Relaxed structures from a DFT study of Nb on Ba's site in BaTiO3 (P4mm)

They can include metastable forms and reference structures, such as a clean host or a free molecule. Learned potentials proposed many of the starting structures, and made any amorphous part.

A periodic cell (Ba11NbO36Ti12, charge +2, net moment 1 μB), relaxed in HSE06 with forces of up to 0.12 eV/Å left:
60
Lattice="-3.972 -7.944 -4.1134 3.972 -7.944 4.1134 -7.944 3.972 4.1134" pbc="T T T"
Ti -5.784 -6.01 -2.208
O -1.974 -11.984 -1.977
O -3.964 -9.99 -1.951
O -1.951 -7.985 -1.985
O -1.959 -3.948 -2.001
O -5.992 -7.989 -1.886
O -3.946 -5.973 -1.931
Ba -7.95 -4.038 -0.064
Ba -0.053 -3.975 -0.055
Ba -3.975 -7.954 -0.029
Ba -3.995 -3.995 -0.03
O -1.803 -14.143 0.105
O -9.96 -6.011 0.144
O -1.978 -6.006 0.141
O -5.976 -2.041 0.12
O -1.903 -1.851 0.115
O -5.976 -10.021 0.192
O -1.995 -9.962 0.152
O -5.968 -5.995 0.156
Ti -1.988 -9.912 1.935
Ti -6.051 -5.966 1.937
Ti -10.036 -5.911 1.904
Ti -2.068 -5.91 1.93
Ti -9.929 -2.11 1.905
Ti -5.982 -2.054 1.913
Ti -1.951 -1.876 1.9
O -1.968 -12.052 2.045
Ti -5.886 -9.891 1.965
O -4.012 -10.041 2.124
O 0.014 -9.956 2.11
O -2.006 -8.057 2.121
O -5.994 -8.029 2.114
O -7.917 -5.992 2.104
O -3.945 -6.01 2.098
O 0.035 -6.023 2.135
O -5.969 -3.996 2.099
O -1.98 -4.027 2.052
O -7.96 -2.027 2.084
O -3.983 -1.989 2.063
O -6.036 0.011 2.085
O -4.059 1.971 2.072
Ba -3.975 -3.975 3.933
Ba -7.972 -7.985 4.053
Ba -3.967 -7.976 4.064
Ba -0.004 -7.965 4.076
Ba -7.962 -3.987 4.068
Ba -0.001 -4.002 4.077
Ba -3.986 -0.031 4.064
O -5.95 -5.991 4.243
O -5.967 -1.997 4.243
O -5.986 -9.96 4.257
O -2.038 -5.938 4.27
Ti -6.054 -6.097 6.031
Ti -6.08 -1.904 6.035
Ti -1.907 -6.065 6.063
O -5.838 -3.991 6.279
O -3.994 -2.189 6.341
O -4.036 -5.783 6.377
O -2.243 -4.003 6.45
Nb -4.099 -3.972 7.197

A periodic cell (Ba11NbO36Ti12, charge +1), relaxed in HSE06 with forces of up to 0.19 eV/Å left:
60
Lattice="-3.972 -7.944 -4.1134 3.972 -7.944 4.1134 -7.944 3.972 4.1134" pbc="T T T"
Nb -3.606 -7.582 -2.975
O -3.897 -9.654 -2.202
O -5.684 -7.877 -2.193
Ti -6.081 -5.9 -2.222
O -7.887 -6.006 -2.052
O -2.037 -11.857 -2.041
Ti -1.993 -5.948 -2.004
O -2.056 -7.983 -1.864
O -4.015 -6.029 -1.865
Ba -7.945 -3.985 -0.044
Ba -4.004 -3.979 0.007
O -2.024 -2.043 0.019
O -1.938 -13.84 0.089
O -9.867 -5.916 0.075
O -1.968 -5.942 0.1
O -5.937 -1.979 0.133
O -2.043 -9.971 0.191
O -5.922 -9.904 0.186
Ba -4.026 -8.002 0.24
O -6 -6.004 0.185
Ti -1.982 -1.983 1.788
Ti -9.864 -6.075 1.882
Ti -6.014 -1.962 1.932
O 1.945 -11.917 2.03
Ti -6.002 -10.017 1.979
Ti -1.962 -9.952 1.972
Ti -5.952 -5.955 1.974
Ti -1.923 -5.98 1.958
O -7.931 -2.015 2.032
O -1.973 -11.939 2.146
O -0.032 -9.927 2.102
O -1.999 -7.925 2.103
O 1.945 -7.934 2.075
O -0.05 -5.962 2.12
O -7.971 -5.931 2.139
O -3.974 -5.941 2.103
O -5.932 -3.957 2.108
O -1.899 -3.892 2.076
O -3.856 -1.905 2.072
O -5.961 -0.02 2.117
O -4.014 -9.949 2.215
O -5.974 -7.952 2.206
Ba -3.957 -3.958 4.024
Ba -7.939 -7.935 4.065
Ba -3.98 -7.931 4.076
Ba 0.002 -7.933 4.066
Ba -7.924 -3.995 4.099
Ba -0.035 -3.956 4.053
Ba -7.925 0.008 4.057
Ba -3.956 -0.044 4.052
O -6.328 -10.3 4.246
O -2.003 -5.965 4.223
O -5.978 -1.998 4.248
O -5.963 -5.932 4.261
Ti -5.959 -5.966 6.069
Ti -2.113 -5.924 6.058
O -1.958 -4.01 6.14
Ti -5.88 -2.11 6.07
O -4.008 -1.963 6.136
O -3.967 -5.994 6.172

A periodic cell (Ba11NbO36Ti12, charge +1, net moment 2 μB), relaxed in HSE06:
60
Lattice="-3.972 -7.944 -4.1134 3.972 -7.944 4.1134 -7.944 3.972 4.1134" pbc="T T T"
Ti -5.894 -5.992 -2.173
O -1.947 -11.949 -1.971
O -1.932 -7.963 -1.98
O -8.024 -5.914 -2.005
O -3.936 -9.975 -1.932
O -5.974 -8.029 -1.894
O -3.861 -5.917 -1.945
Ba -3.97 -7.926 -0.051
Ba -0.032 -11.952 -0.034
Ba -7.966 -3.971 -0.029
Ba -3.976 -3.965 -0.015
Ba -0.037 -3.964 -0.027
O -1.872 -14.052 0.079
O -1.977 -9.909 0.144
O -9.969 -5.967 0.148
O -5.964 -5.954 0.115
O -1.958 -5.976 0.123
O -5.964 -1.98 0.129
O -1.876 -1.85 0.097
O -5.974 -9.995 0.21
Ti -1.979 -9.961 1.936
Ti -2.063 -5.959 1.917
Ti -10.034 -5.879 1.922
Ti -6.045 -5.92 1.92
Ti -10.003 -2.065 1.924
Ti -5.998 -1.997 1.924
Ti -1.959 -1.881 1.899
Ti -5.881 -9.847 1.987
Ti 1.877 -5.85 1.976
O -1.957 -11.835 2.092
O -4.012 -9.967 2.121
O 0.044 -9.891 2.113
O -6.001 -7.992 2.11
O -1.984 -7.935 2.137
O -7.902 -5.968 2.1
O -3.954 -5.983 2.088
O 0.05 -5.99 2.134
O -5.952 -3.99 2.088
O -1.964 -4.01 2.07
O -7.883 -1.995 2.113
O -3.964 -1.988 2.065
O -6.005 0.035 2.112
O -9.867 0.056 2.113
O -6.197 -11.924 2.346
O -7.945 -10.121 2.265
Ba -3.959 -3.95 3.931
Ba -3.96 -7.942 4.066
Ba 0.01 -7.942 4.083
Ba -7.95 -3.957 4.078
Ba -0.008 -3.981 4.075
Ba -3.984 -0.016 4.07
O -5.956 -9.923 4.248
O -5.937 -5.958 4.247
O -2.023 -5.914 4.299
O -5.927 -1.986 4.282
Ti -6.038 -6.062 6.042
Ti -1.901 -6.029 6.089
O -5.809 -3.974 6.294
O -4.001 -5.761 6.371
Nb -4.079 -3.965 7.216

A periodic cell (Ba11NbO36Ti12, charge +3), relaxed in DD-RSH-CAM with forces of up to 0.10 eV/Å left:
60
Lattice="-3.972 -7.944 -4.1134 3.972 -7.944 4.1134 -7.944 3.972 4.1134" pbc="T T T"
O -3.953 -9.982 -1.978
Ti -5.625 -6.073 -2.007
O -1.947 -3.916 -2.01
O -5.995 -8.039 -1.783
O -3.855 -5.989 -1.771
Ba -7.959 -4.055 -0.077
Ba -0.093 -3.909 -0.073
Ba -3.921 -8.006 0.024
Ba -3.958 -3.957 -0.006
O -9.958 -6.035 0.142
O -5.934 -6.01 0.072
O -5.961 -2.043 0.09
O -1.299 -14.619 0.247
O -5.953 -10.074 0.224
O -1.981 -9.974 0.187
O -1.909 -6.003 0.155
O -1.981 -1.823 0.158
Ti -6.036 -5.969 1.896
Ti -10.067 -5.913 1.886
Ti -2.053 -5.888 1.916
Ti -9.88 -2.123 1.912
Ti -5.995 -2.031 1.887
Ti -1.982 -1.882 1.927
O -1.931 -12.223 1.959
Ti -5.858 -9.9 1.98
Ti -1.941 -9.856 1.966
O -5.963 -4.006 2.049
O -1.98 -4.026 2.048
O -7.962 -2.033 2.041
O -4.004 -10.06 2.139
O 0.007 -9.941 2.114
O -1.988 -8.053 2.126
O -5.974 -8.031 2.09
O -7.861 -6.009 2.068
O -3.93 -6.006 2.06
O -9.882 -4.027 2.099
O 1.986 -4.046 2.131
O -4.006 -1.979 2.077
O -6.091 0.02 2.053
O 0.044 -6.008 2.169
O -6.352 -11.859 2.443
Ba -3.974 -3.987 3.888
Ba -7.97 -7.986 4.043
Ba -7.96 -4.019 4.022
Ba -3.974 -7.959 4.051
Ba -0.006 -7.923 4.121
Ba -0.009 -3.996 4.095
O -6.046 -1.954 4.123
Ba -3.991 -0.018 4.057
O -5.943 -5.982 4.24
O -6.038 -9.929 4.277
O -2.11 -5.888 4.316
Ti -6.126 -1.861 5.87
Ti -6.048 -6.091 6.02
Ti -1.965 -6.05 6.103
O -0.182 -5.961 6.178
O -5.86 -3.902 6.19
O -4.085 -2.158 6.216
O -4.143 -5.651 6.481
Nb -4.261 -3.784 7.217

A periodic cell (Ba11NbO36Ti12, charge +2, net moment 1 μB), relaxed in DD-RSH-CAM with forces of up to 0.13 eV/Å left:
60
Lattice="-3.972 -7.944 -4.1134 3.972 -7.944 4.1134 -7.944 3.972 4.1134" pbc="T T T"
Ti -5.861 -6.07 -2.206
O -1.942 -11.954 -2
O -3.921 -9.944 -1.959
O -1.948 -7.937 -1.982
O -7.976 -5.925 -2
O -3.955 -5.924 -1.977
O -1.956 -3.938 -2.008
O -5.96 -7.901 -1.949
Ba -0.041 -11.934 -0.041
Ba -3.983 -7.946 -0.047
Ba -7.956 -3.99 -0.035
Ba -4 -3.986 -0.011
Ba -0.039 -3.964 -0.038
O -1.956 -13.949 0.148
O -9.953 -5.957 0.141
O -1.983 -5.971 0.126
O -1.903 -1.896 0.084
O -5.975 -9.958 0.245
O -1.993 -9.925 0.176
O -5.955 -5.962 0.178
O -5.965 -1.977 0.152
Ti -2.004 -9.993 1.949
Ti -2.064 -6.009 1.915
Ti -10.053 -5.871 1.901
Ti -10.01 -2.075 1.914
Ti -6.049 -2.01 1.934
Ti -2 -1.978 1.859
Ti -5.877 -9.832 2.003
Ti -6.06 -5.918 1.956
O -1.971 -11.863 2.109
O -3.999 -9.96 2.14
O 0.032 -9.9 2.114
O -5.989 -7.986 2.144
O -1.982 -7.913 2.126
O -3.911 -5.961 2.111
O 0.065 -5.983 2.104
O -7.891 -5.947 2.115
O -5.943 -3.961 2.106
O -1.94 -3.919 2.062
O -7.899 -1.986 2.103
O -3.879 -1.953 2.063
O -5.983 0.031 2.11
O -6.169 -11.938 2.31
O -7.947 -10.139 2.297
Ba -3.948 -3.951 3.918
Ba 0.005 -7.958 4.067
Ba -3.964 -7.925 4.08
Ba -7.968 -3.971 4.087
Ba -0.01 -3.974 4.056
Ba -3.969 -0.002 4.068
O -5.965 -9.939 4.272
O -5.946 -5.948 4.27
O -1.987 -5.918 4.299
O -5.919 -1.989 4.258
Ti -6.062 -1.874 6.046
Ti -6.064 -6.079 6.056
Ti -1.867 -6.052 6.077
O -3.983 -5.788 6.349
O -5.784 -3.969 6.339
Nb -4.023 -4.01 7.171

A periodic cell (Ba11NbO36Ti12, charge +1), relaxed in DD-RSH-CAM with forces of up to 0.14 eV/Å left:
60
Lattice="-3.972 -7.944 -4.1134 3.972 -7.944 4.1134 -7.944 3.972 4.1134" pbc="T T T"
Nb -3.603 -7.579 -2.966
O -3.888 -9.645 -2.219
O -5.673 -7.867 -2.218
Ti -6.091 -5.9 -2.238
O -2.035 -11.851 -2.04
O -7.88 -6.01 -2.049
Ti -2.008 -5.956 -2.023
O -2.057 -7.988 -1.873
O -4.024 -6.028 -1.877
Ba -7.941 -3.988 -0.043
Ba -4.005 -3.981 0.004
O -2.019 -2.041 -0.006
O -1.96 -13.828 0.081
O -9.857 -5.933 0.082
O -1.967 -5.944 0.104
O -5.94 -1.979 0.136
O -2.042 -9.968 0.213
O -5.925 -9.909 0.218
Ba -4.029 -8.004 0.247
O -5.997 -6.001 0.201
Ti -1.981 -1.981 1.756
Ti -9.859 -6.085 1.879
Ti -1.919 -5.992 1.939
Ti -6.037 -1.959 1.924
O 1.946 -11.915 2.032
Ti -6.003 -10.027 1.993
Ti -1.962 -9.96 1.981
Ti -5.946 -5.953 1.979
O -7.928 -2.009 2.04
O -1.978 -11.941 2.142
O -0.039 -9.928 2.101
O -2.003 -7.917 2.106
O 1.941 -7.933 2.072
O -0.065 -5.963 2.115
O -7.973 -5.932 2.14
O -3.977 -5.935 2.105
O -5.929 -3.953 2.11
O -1.896 -3.875 2.057
O -3.832 -1.897 2.054
O -5.963 -0.032 2.116
O -4.018 -9.949 2.22
O -5.974 -7.944 2.208
Ba -3.954 -3.954 4.013
Ba -0.041 -3.952 4.047
Ba -7.939 -7.937 4.063
Ba -3.981 -7.92 4.073
Ba -0.011 -7.932 4.061
Ba -7.917 -3.996 4.101
Ba -3.947 -0.055 4.051
Ba -7.918 -0.005 4.056
O -6.304 -10.28 4.264
O -2.006 -5.96 4.252
O -5.968 -5.93 4.272
O -5.969 -2 4.262
Ti -5.959 -5.976 6.072
Ti -2.121 -5.916 6.066
Ti -5.866 -2.123 6.075
O -3.968 -5.999 6.171
O -1.962 -4.013 6.154
O -4.011 -1.97 6.15

A periodic cell (Ba11NbO36Ti12, charge +1), relaxed in DD-RSH-CAM with forces of up to 0.16 eV/Å left:
60
Lattice="-3.972 -7.944 -4.1134 3.972 -7.944 4.1134 -7.944 3.972 4.1134" pbc="T T T"
Nb -3.797 -7.765 -3.043
O -5.712 -7.915 -2.251
O -3.945 -9.666 -2.238
Ti -6.064 -5.87 -2.233
O -2.031 -11.824 -2.027
O -2.129 -7.942 -1.959
O -4.03 -6.087 -1.99
O -7.869 -5.996 -2.039
Ti -1.942 -5.843 -1.985
Ba -7.987 -3.956 -0.02
Ba -4.018 -4.004 -0.023
O -2.031 -2.053 0.012
O -1.959 -13.847 0.082
O -9.889 -5.898 0.101
O -5.917 -1.982 0.119
O -5.93 -9.906 0.216
O -2.043 -9.941 0.193
Ba -4.009 -7.985 0.177
O -5.98 -6.002 0.179
O -1.945 -5.941 0.155
Ti -2.036 -2.046 1.791
Ti -9.825 -6.043 1.905
Ti -6.009 -1.959 1.924
Ti -5.997 -10.032 2.006
Ti -1.947 -9.939 1.975
Ti -5.911 -5.958 1.968
Ti -1.9 -6.002 1.962
O -1.973 -11.934 2.123
O 1.975 -11.898 2.053
O -0.035 -9.924 2.092
O -1.999 -7.925 2.107
O 1.95 -7.931 2.086
O -0.052 -5.958 2.141
O -7.984 -5.915 2.134
O -3.994 -5.949 2.108
O -5.918 -3.966 2.106
O -1.913 -3.891 2.082
O -7.845 -1.988 2.067
O -3.857 -1.923 2.073
O -5.931 -0.014 2.123
O -4.029 -9.942 2.222
O -5.976 -7.935 2.214
Ba -3.956 -3.959 4.037
Ba -7.916 -7.977 4.077
Ba -3.964 -7.924 4.073
Ba -0.007 -7.929 4.077
Ba -7.914 -3.976 4.079
Ba -0.033 -3.946 4.065
Ba -7.872 0.013 4.09
Ba -3.936 -0.042 4.067
O -2.006 -5.972 4.244
O -6.401 -10.373 4.279
O -5.96 -5.921 4.287
O -5.964 -1.995 4.278
Ti -5.939 -5.927 6.083
Ti -2.099 -5.917 6.063
O -1.943 -4.019 6.118
Ti -5.858 -2.101 6.087
O -4.018 -1.948 6.132
O -3.961 -5.99 6.184

A periodic cell (Ba11NbO36Ti12, charge +2, net moment 1 μB), relaxed in DD-RSH-CAM with forces of up to 0.13 eV/Å left:
60
Lattice="-3.972 -7.944 -4.1134 3.972 -7.944 4.1134 -7.944 3.972 4.1134" pbc="T T T"
Ti -5.798 -5.984 -2.22
O -3.969 -9.988 -1.962
O -1.959 -7.987 -1.981
O -3.948 -5.978 -1.968
O -1.96 -3.952 -2.023
O -5.985 -7.992 -1.941
Ba -7.944 -4.036 -0.065
Ba -0.054 -3.991 -0.052
Ba -3.973 -7.946 -0.043
Ba -3.991 -4.004 -0.041
O -1.9 -14.02 0.112
O -9.976 -5.986 0.142
O -1.987 -6.007 0.146
O -5.973 -2.034 0.134
O -1.958 -1.938 0.123
O -5.974 -9.994 0.204
O -1.999 -9.966 0.162
O -5.962 -6.004 0.166
Ti -1.986 -9.903 1.934
Ti -6.055 -5.963 1.934
Ti -10.052 -5.911 1.898
Ti -2.074 -5.91 1.93
Ti 1.857 -5.874 1.94
Ti -9.925 -2.121 1.892
Ti -5.975 -2.052 1.91
Ti -1.961 -1.885 1.89
Ti -5.872 -9.87 1.968
O -1.971 -12.04 2.076
O -4.01 -10.024 2.121
O 0.015 -9.951 2.102
O -2 -8.065 2.12
O -5.987 -8.02 2.126
O -7.911 -5.987 2.095
O -3.941 -6.006 2.106
O 0.035 -6.029 2.126
O -1.976 -4.051 2.076
O -5.962 -3.994 2.092
O 1.992 -4.031 2.111
O -7.96 -2.028 2.084
O -3.985 -1.997 2.073
O -6.029 -0.004 2.097
O -4.064 1.96 2.086
O 2.136 -7.963 2.225
Ba -3.97 -3.975 3.923
Ba -7.977 -7.975 4.05
Ba -3.968 -7.97 4.068
Ba 0.007 -7.967 4.075
Ba -7.964 -3.984 4.06
Ba -0.005 -4 4.084
Ba -3.983 -0.029 4.057
O -5.982 -9.983 4.249
O -5.95 -5.973 4.26
O -2.029 -5.965 4.278
O -5.958 -2.017 4.269
Ti -6.056 -6.1 6.038
Ti -1.897 -6.088 6.062
O -4.025 -5.789 6.382
O -2.22 -4.01 6.406
O -3.982 -2.197 6.365
Nb -4.043 -3.985 7.17

A periodic cell (Ba11NbO36Ti12, charge +1, net moment 2 μB), relaxed in DD-RSH-CAM with forces of up to 0.16 eV/Å left:
60
Lattice="-3.972 -7.944 -4.1134 3.972 -7.944 4.1134 -7.944 3.972 4.1134" pbc="T T T"
Ti -5.863 -6.035 -2.183
O -1.952 -11.956 -1.998
O -1.953 -7.939 -1.958
O -7.988 -5.935 -1.989
O -3.958 -5.927 -1.958
O -1.966 -3.938 -1.993
O -3.939 -9.944 -1.916
O -5.97 -7.914 -1.918
Ba -3.99 -7.941 -0.01
Ba -7.963 -3.984 -0.046
Ba -3.984 -3.975 -0.014
O -1.98 -5.969 0.145
O -5.965 -1.982 0.15
O -1.837 -1.841 0.116
O -1.961 -13.952 0.171
O -5.981 -9.95 0.217
O -1.982 -9.928 0.18
O -5.956 -5.956 0.18
O -9.999 -5.925 0.155
Ti -2.048 -5.979 1.932
Ti -10.047 -5.871 1.92
Ti -9.987 -2.049 1.925
Ti -6.021 -2 1.932
Ti -1.971 -1.935 1.889
Ti -2.004 -9.974 1.953
Ti -5.935 -9.886 1.984
Ti -6.056 -5.936 1.958
O -1.97 -11.888 2.117
O -3.998 -9.962 2.136
O 0.034 -9.914 2.124
O -5.994 -7.982 2.138
O -1.982 -7.936 2.124
O -3.916 -5.962 2.113
O 0.066 -5.981 2.107
O -7.908 -5.941 2.1
O -5.942 -3.96 2.11
O -1.939 -3.938 2.061
O -7.906 -1.987 2.109
O -3.898 -1.956 2.05
O -5.974 0.027 2.107
O -7.945 -10.107 2.249
Ba -3.952 -3.955 3.956
Ba -7.978 -7.975 4.066
Ba -3.972 -7.935 4.07
Ba 0.008 -7.947 4.059
Ba -7.958 -3.961 4.088
Ba 0.001 -3.978 4.068
Ba -7.969 0.003 4.067
Ba -3.987 0.006 4.071
O -5.971 -5.966 4.238
O -5.948 -9.929 4.287
O -1.971 -5.93 4.264
O -5.921 -1.982 4.251
Ti -6.022 -6.035 6.026
Ti -1.908 -6.015 6.05
Ti -6.023 -1.915 6.044
O -3.98 -5.87 6.25
O -5.847 -3.98 6.257
O -2.145 -3.991 6.354
Nb -4.044 -4.066 7.263

A periodic cell (Ba11NbO36Ti12, charge +1, net moment 2 μB), relaxed in HSE06:
60
Lattice="-3.972 -7.944 -4.1134 3.972 -7.944 4.1134 -7.944 3.972 4.1134" pbc="T T T"
Ti -5.867 -6.042 -2.186
O -1.944 -11.946 -2.004
O -1.948 -7.936 -1.95
O -7.983 -5.932 -1.992
O -3.959 -5.923 -1.957
O -1.968 -3.942 -1.991
O -3.936 -9.943 -1.909
O -5.965 -7.914 -1.911
Ba -3.982 -7.939 -0.009
Ba -7.969 -3.985 -0.043
Ba -3.989 -3.975 -0.013
O -1.977 -5.963 0.136
O -10.014 -5.918 0.144
O -5.963 -1.982 0.142
O -1.825 -1.829 0.11
O -1.953 -13.962 0.155
O -5.981 -9.952 0.203
O -1.977 -9.93 0.166
O -5.956 -5.956 0.162
Ti -2.052 -5.981 1.935
Ti -10.05 -5.867 1.921
Ti -9.988 -2.051 1.931
Ti -6.023 -2.001 1.936
Ti -1.976 -1.942 1.898
Ti -2.002 -9.977 1.952
Ti -5.934 -9.887 1.982
Ti -6.058 -5.935 1.954
O -1.971 -11.89 2.114
O -3.998 -9.963 2.132
O 0.033 -9.915 2.13
O -5.994 -7.982 2.135
O -1.978 -7.936 2.128
O -3.924 -5.96 2.116
O 0.062 -5.981 2.111
O -7.913 -5.946 2.099
O -5.942 -3.961 2.112
O -1.946 -3.935 2.064
O -7.91 -1.986 2.113
O -3.899 -1.96 2.052
O -5.967 0.025 2.113
O -7.946 -10.114 2.259
Ba -3.956 -3.952 3.962
Ba -7.979 -7.974 4.068
Ba 0.014 -7.951 4.065
Ba -3.968 -7.937 4.075
Ba -7.955 -3.964 4.097
Ba 0.003 -3.981 4.07
Ba -7.974 0.008 4.072
Ba -3.982 0.006 4.071
O -5.965 -5.965 4.231
O -5.918 -1.977 4.24
O -5.958 -9.933 4.284
O -1.969 -5.926 4.255
Ti -6.019 -6.035 6.033
Ti -6.025 -1.911 6.045
Ti -1.908 -6.014 6.053
O -3.979 -5.867 6.248
O -5.845 -3.977 6.257
O -2.152 -3.99 6.361
Nb -4.048 -4.074 7.266

A periodic cell (Ba11NbO36Ti12, charge +3), relaxed in HSE06:
60
Lattice="-3.972 -7.944 -4.1134 3.972 -7.944 4.1134 -7.944 3.972 4.1134" pbc="T T T"
Ti -5.845 -5.927 -2.157
O -1.932 -7.939 -1.98
O -7.975 -5.937 -1.972
O -3.92 -5.921 -1.971
O -1.922 -3.928 -1.979
O -3.864 -9.974 -1.784
O -5.912 -7.887 -1.746
Ba -7.945 -7.914 -0.023
Ba -3.916 -7.905 0.05
Ba -7.969 -3.989 -0.037
Ba -3.982 -3.973 -0.004
O -1.94 -5.992 0.106
O -1.952 -14.028 0.189
O -5.988 -10.009 0.177
O -1.914 -9.958 0.176
O -10.058 -5.947 0.153
O -5.925 -5.935 0.163
O -5.943 -2.006 0.15
O -1.294 -1.319 0.208
Ti -1.963 -9.914 1.949
Ti -10.015 -5.863 1.933
Ti -6.044 -5.895 1.941
Ti -2.005 -5.889 1.906
Ti -10.007 -2.075 1.915
Ti -6.081 -1.992 1.94
O -3.666 -1.96 1.933
Ti -5.888 -9.886 1.988
O -1.862 -4.055 2.014
O -1.947 -11.971 2.112
O -4.02 -10.031 2.109
O 0.083 -9.941 2.145
O -6.015 -8.064 2.093
O -1.96 -8.055 2.131
O -9.856 -8.026 2.094
O 0.112 -6.061 2.076
O -7.904 -5.957 2.067
O -3.889 -5.991 2.102
O -5.916 -3.972 2.112
O -7.88 -1.988 2.106
Ti -1.852 -1.712 2.05
O -5.955 0.011 2.106
Ba -3.888 -3.939 3.854
Ba -7.985 -8.027 4.034
Ba -3.932 -7.956 4.03
Ba 0.043 -7.957 4.067
O -5.976 -6.033 4.133
Ba -7.953 -3.962 4.072
Ba 0.052 -3.998 4.073
Ba -7.961 0.031 4.086
O -5.85 -1.992 4.199
O -5.922 -9.92 4.268
O -1.932 -5.935 4.269
Ti -6.06 -6.119 5.887
Ti -6.015 -1.899 6.002
Ti -1.841 -6.053 6.052
O -4.013 -5.83 6.193
O -5.763 -4.056 6.181
O -2.284 -4.078 6.486
O -4.024 -2.333 6.491
Nb -4.154 -4.208 7.202

A periodic cell (Ba11NbO36Ti12, charge +1, net moment 2 μB), relaxed in DD-RSH-CAM with forces of up to 0.13 eV/Å left:
60
Lattice="-3.972 -7.944 -4.1134 3.972 -7.944 4.1134 -7.944 3.972 4.1134" pbc="T T T"
Ti -5.895 -5.993 -2.186
O -1.953 -11.949 -1.967
O -3.932 -9.978 -1.958
O -1.933 -7.962 -1.992
O -3.843 -5.915 -1.95
O -5.981 -8.05 -1.912
Ba -3.977 -7.931 -0.066
Ba -7.961 -3.972 -0.031
Ba -3.979 -3.964 -0.025
Ba -0.038 -3.969 -0.025
O -1.855 -14.058 0.053
O -1.985 -9.902 0.147
O -5.964 -5.957 0.121
O -1.958 -5.98 0.13
O -5.961 -1.975 0.141
O -1.929 -1.899 0.103
O -5.967 -9.996 0.227
O -9.95 -5.977 0.154
Ti -1.984 -9.953 1.929
Ti -2.062 -5.961 1.913
Ti -10.03 -5.881 1.916
Ti -6.036 -5.922 1.916
Ti -10 -2.068 1.912
Ti -6.004 -2.003 1.923
Ti -1.973 -1.895 1.89
Ti -5.872 -9.84 1.992
Ti 1.87 -5.845 1.991
O -1.958 -11.818 2.089
O -4.005 -9.959 2.126
O 0.042 -9.886 2.106
O -5.994 -7.987 2.11
O -1.984 -7.936 2.138
O -7.888 -5.967 2.1
O -3.95 -5.98 2.081
O 0.048 -5.987 2.141
O -5.952 -3.991 2.085
O -1.964 -4.023 2.08
O -7.878 -1.997 2.111
O -3.961 -1.995 2.077
O -6.006 0.032 2.118
O -9.861 0.059 2.111
O -4.066 2.031 2.105
O -7.932 -10.106 2.248
O -6.196 -11.917 2.345
Ba -3.964 -3.953 3.924
Ba -7.971 -7.97 4.084
Ba -3.962 -7.935 4.067
Ba 0.004 -7.939 4.082
Ba -7.947 -3.96 4.077
Ba -0.015 -3.973 4.076
Ba -3.982 -0.022 4.067
O -5.95 -9.922 4.245
O -5.93 -5.952 4.265
O -2.038 -5.915 4.319
O -5.931 -1.989 4.301
Ti -6.043 -6.064 6.051
Ti -1.909 -6.036 6.098
O -5.797 -3.977 6.307
O -4.008 -5.743 6.404
Nb -4.069 -3.93 7.201

A periodic cell (Ba11NbO36Ti12, charge +3), relaxed in DD-RSH-CAM:
60
Lattice="-3.972 -7.944 -4.1134 3.972 -7.944 4.1134 -7.944 3.972 4.1134" pbc="T T T"
Ti -5.839 -5.919 -2.146
O -1.941 -7.94 -1.991
O -7.985 -5.94 -1.964
O -3.921 -5.909 -1.97
O -1.931 -3.923 -1.996
O -3.854 -9.978 -1.784
O -5.898 -7.858 -1.725
Ba -7.937 -7.912 -0.019
Ba -7.97 -3.99 -0.041
Ba -3.978 -3.968 0.006
Ba -0.031 -3.936 -0.023
Ba -3.909 -7.901 0.064
O -1.943 -6.002 0.105
O -1.962 -14.012 0.213
O -5.973 -10.004 0.187
O -1.918 -9.963 0.189
O -10.046 -5.961 0.159
O -5.927 -5.924 0.179
O -5.945 -2.004 0.171
O -1.251 -1.26 0.235
Ti -10.002 -5.861 1.926
Ti -6.038 -5.881 1.948
Ti -1.998 -5.908 1.9
Ti -10.018 -2.079 1.907
Ti -6.112 -1.984 1.95
O -3.597 -1.956 1.921
Ti -5.879 -9.883 1.993
Ti -1.957 -9.927 1.951
O -1.846 -4.101 2.023
O -1.948 -11.962 2.125
O -4.022 -10.031 2.116
O 0.083 -9.943 2.133
O -6.018 -8.075 2.096
O -1.961 -8.063 2.133
O 0.116 -6.078 2.064
O -7.911 -5.954 2.066
O -3.897 -5.991 2.101
O -5.924 -3.967 2.115
O -7.898 -1.988 2.101
Ti -1.812 -1.666 2.06
O -5.963 0.001 2.116
Ba -3.865 -3.929 3.83
Ba -7.994 -8.035 4.019
Ba -3.932 -7.957 4.021
Ba 0.042 -7.96 4.07
O -5.983 -6.035 4.116
Ba -7.967 -3.969 4.066
Ba 0.053 -4.006 4.065
O -5.861 -1.995 4.185
O -5.936 -9.929 4.265
O -1.935 -5.951 4.29
Ti -6.066 -6.123 5.86
Ti -6.018 -1.906 5.981
Ti -1.841 -6.059 6.062
O -4.035 -5.836 6.196
O -5.772 -4.068 6.175
O -5.89 -0.099 6.194
O -2.299 -4.093 6.48
O -4.043 -2.343 6.472
Nb -4.164 -4.209 7.183
